DFT results

formula & space group & system & measured & method & remark & result \\
\hline
LaLiSTe & R-3m & +1.5% biaxial strain in the (10-10) plane & - & r2SCAN+SOC & - & volume 28.4 Å³ per atom \\
LaPdGa$_2$Al$_4$ & P4/mmm & - & - & DFT-HSE06 & - & volume 18.9 Å³ per atom \\
RbZn2BO3Cl2 & R32 & at 6 GPa & - & DFT-r2SCAN & - & mean electronic relative permittivity 2.675; long-wavelength refractive index (mean over directions) 1.635; birefringence (extraordinary less ordinary index) -0.044 \\
BiSb$_3$In$_4$O$_{12}$ & Pm & - & - & DFT-r2SCAN & - & formation energy -1.51 eV per atom \\
BeZn$_3$S$_4$ & I-42m & - & - & DFT-PBEsol & - & volume 17.8 Å³ per atom \\
stannite-type CuZn$_2$InS$_4$ & - & - & - & r2SCAN+D3(BJ) & - & formation energy -0.86 eV per atom \\
TlK$_{2}$RbBr$_{4}$ & P2/m & (001) biaxial strain, ε$_{∥}$ = +3.6%, ε$_{⊥}$ = 0 & - & DFT-PBEsol & - & calculated band gap 3.62 eV \\
β-cristobalite SiO2 & I-42d & +1.5% shear strain between [110] and [001] & unstrained SiO2 (P42/mnm): optical gap 8.75 eV (single crystal, 290 K, optical absorption threshold) & DD-r2SCANH & - & calculated smallest direct gap 10.56 eV \\
Pd$_2$CuSn$_4$ & R-3m & +3.6% shear strain between [0001] and [1-100] & - & DFT-PBEsol & - & density of states within about 0.2 eV of the Fermi level 0.368 states/eV per atom; energy relative to the unstrained cell 3.204 meV/atom; shear stress 1.410 GPa \\
TaVB$_4$ & P6/mmm & 2 + 2 superlattice & - & vdW-DF-cx & - & density of states within about 0.4 eV of the Fermi level 0.378 states/eV per atom \\
anatase-type ZrO$_2$ & I4$_1$/amd & - & ZrO2 (baddeleyite, P21/c): size of the birefringence 0.07 (greatest minus least index); ZrO2 (phase not stated): electronic permittivity 4.84, refractive index 2.13 & DFT (LDA) & - & lowest optical phonon at the zone centre (negative if imaginary) 121.0 cm⁻¹; mean electronic relative permittivity 4.471; long-wavelength refractive index (mean over directions) 2.115; birefringence (extraordinary less ordinary index) -0.049 \\
Hg$_4$SSe$_2$Te & P-4m2 & - & - & PBEsol+U+SOC & - & lowest optical phonon at the zone centre (negative if imaginary) 15.98 cm⁻¹ \\
Sc2AlN & P63/mmc & - & - & N12 & - & density of states within about 0.2 eV of the Fermi level 0.563 states/eV per atom \\
Al2AsPSe8 & C2 & - & - & r2SCAN+D3(BJ) & doubtful: it relaxed to a cell whose proportions differ from the given one's by over 8% & bulk modulus 17 GPa \\
InGa$_3$Te$_3$S & P3m1 & at 0.5 GPa & - & HSE06+D3 & without LO-TO splitting & highest zone-center phonon frequency 294 cm⁻¹ \\
MoPt$_2$ & Immm & -1% uniaxial strain along [100] & - & r2SCAN+rVV10 & - & density of states within about 0.2 eV of the Fermi level 0.595 states/eV per atom; mean Fermi velocity 5.446 10⁵ m/s \\
PbNb$_2$O$_6$ & C2/m & +1.5% biaxial strain in the (001) plane & - & r2SCAN+rVV10 & - & energy relative to the unstrained cell 3.930 meV/atom; mean in-plane stress, positive in tension 2.857 GPa \\
Pd$_3$In & R-3m & - & - & DFT (LDA) & - & density of states within about 0.4 eV of the Fermi level 0.808 states/eV per atom \\
Li$_3$Ga & Fm-3m & -3.6% biaxial strain in the (110) plane, other dimensions held & - & WC & - & density of states within about 0.2 eV of the Fermi level 0.380 states/eV per atom; mean Fermi velocity 8.250 10⁵ m/s \\
Pb$_4$CdSe$_5$ & R-3m & - & - & DFT (LDA) & - & volume 26.0 Å³ per atom \\
Cu$_2$CaGeTe$_4$ & I-42m & -0.8% biaxial strain in the (100) plane & - & DFT-r2SCAN & - & lowest optical phonon at the zone centre (negative if imaginary) 25.25 cm⁻¹ \\
CaRh$_3$SiGe & P-6m2 & - & - & DFT-PBEsol & - & density of states within about 0.2 eV of the Fermi level 0.372 states/eV per atom; shear modulus (Hill average) 86.90 GPa; Young's modulus (Hill average) 220.9 GPa; elastic constant C11 248.5 GPa; elastic constant C12 77.68 GPa; elastic constant C13 124.0 GPa \\
FrAgF$_5$ & C2/m & -1% biaxial strain in the (010) plane & - & HISS & - & density of states within about 0.2 eV of the Fermi level 0.058 states/eV per atom \\
SrHfO$_3$ & R-3 & +2% biaxial strain in the (0001) plane & - & PET-OMAD-S (machine-learned potential) & - & energy relative to the unstrained cell 10.38 meV/atom; mean in-plane stress, positive in tension 5.736 GPa \\
TaZr$_3$C$_2$N$_2$ & Cmmm & - & - & DFT-PBEsol & - & volume 11.8 Å³ per atom \\
BaLuTe$_2$ & P4/mmm & on the lattice of BaLaTe2 & - & DFT-r2SCAN & - & resistivity times mean free path, ρλ (in the basal plane) 20.95 10⁻¹⁶ Ω m²; resistivity times mean free path, ρλ (along c) 23.43 10⁻¹⁶ Ω m² \\
Nb$_3$W$_2$Al & P4/mmm & - & - & PET-OMat-S (machine-learned potential) & - & formation energy -0.08 eV per atom \\
ZrSeTe & F-43m & - & - & TASK & - & calculated smallest direct gap 0.263 eV \\
SrLaIr$_2$P$_2$ & P-3m1 & - & - & vdW-DF3-opt2 & - & volume 21.1 Å³ per atom \\
Ga$_6$AlN$_7$ & I-4m2 & - & - & DFT (LDA) & - & hole mass (harmonic mean over directions) 0.442 m_e \\
HfZrAg10 & I4/mmm & - & - & DFT-PBEsol & - & volume 17.4 Å³ per atom \\
NbCrN & P4/nmm & +2% uniaxial strain along [001] & unstrained NbCrN (Z-phase, P4/nmm): a = 3.037, c = 7.391 Å & DFT-r2SCAN & - & lattice constant a 2.999 Å; lattice constant c 7.505 Å; density 7.818 g/cm³; mean distance to the nearest neighbour 2.094 Å; shortest distance from Cr to its first shell of neighbours 2.069 Å; longest distance from Cr to its first shell of neighbours 2.069 Å \\